Compound	Space group	System	Theory	Remark	Mean atomic volume [A^3/atom]	measured
BaMgO4	C2, #5	-	hybrid DFT (HSE06)	-	13.5	-
TaCoNiAl	F-43m, #216	SL with (m, n) = (1, 1)	PET-OMat-S (machine-learned potential)	-	13.2	-
Au3InSb2	I4/mmm	-	SevenNet-0 (machine-learned potential)	doubtful: it relaxed to a cell whose proportions differ from the given one's by over 8%	23.8	-
HfSc2Au	P4/mmm, #123	-	PET-OMat-S (machine-learned potential)	-	21.4	-
Na2SrCaSb2	P-4m2, #115	SL with (m, n) = (1, 1)	WC	-	34.3	-
In2Ga2AsPSb2	P2	2 + 2 superlattice	SevenNet-0 (machine-learned potential)	-	28.9	-
MgCdTeSe	P4mm, #99	SL with (m, n) = (4, 4)	PET-OMAD-S (machine-learned potential)	-	24.1	-
Cu2C2N2SeS	P3m1	2 + 2 superlattice	MACE-MPA-0 (machine-learned potential)	-	18.9	-
ScNi4Au	F-43m, #216	-	SevenNet-0 (machine-learned potential)	-	13.2	-
CaYSeS	P4mm, #99	SL with (m, n) = (2, 2)	DFT (PBEsol)	-	22.4	-
Zr3Ta3Ir2	R32	-	DFT (PBEsol)	-	17.9	-
La2ZrTiSiGe	P2221, #17	SL with (m, n) = (1, 1)	DFT (r2SCAN)	-	24.2	-
vanadium aluminum carbide MAX phase	P63/mmc, #194	-	BEEF-vdW	-	12.0	-
Co2CuAl2	I4mm, #107	-	PET-OMat-S (machine-learned potential)	-	11.8	-
Th2CuAgP2O2	P-4m2, #115	-	DFT (r2SCAN)	-	16.6	-
Sr2MnZnO2Se2	P3m1, #156	-	DFT (r2SCAN)	-	21.2	-
AuInGeSe4	I-4, #82	-	DFT (PBEsol)	-	25.1	-
TaNbB4	P6/mmm	1 + 1 superlattice	hybrid DFT (HSE06)	-	9.1	-
Cs2MnCdBr6	P-3m1, #164	SL with (m, n) = (1, 1)	hybrid DFT (HSE06)	-	35.5	-
Gd2MoO2	I4/mmm, #139	-	rMS-RPBEl	-	19.9	-
GeSe2	I-42d	-	DFT (LDA)	doubtful: it relaxed to a cell whose proportions differ from the given one's by over 8%	25.2	-
NbGeO4	P-421m	2 + 2 superlattice	vdW-DF3-opt1	-	10.9	-
silver	Im-3m, #229	-	hybrid DFT (HSE06)	-	18.0	Ag (Fm-3m): volume = 17.05 Å³/atom (293 K, diffraction)
ScCu2Al3	P6/mmm, #191	-	DFT (r2SCAN)	-	15.6	-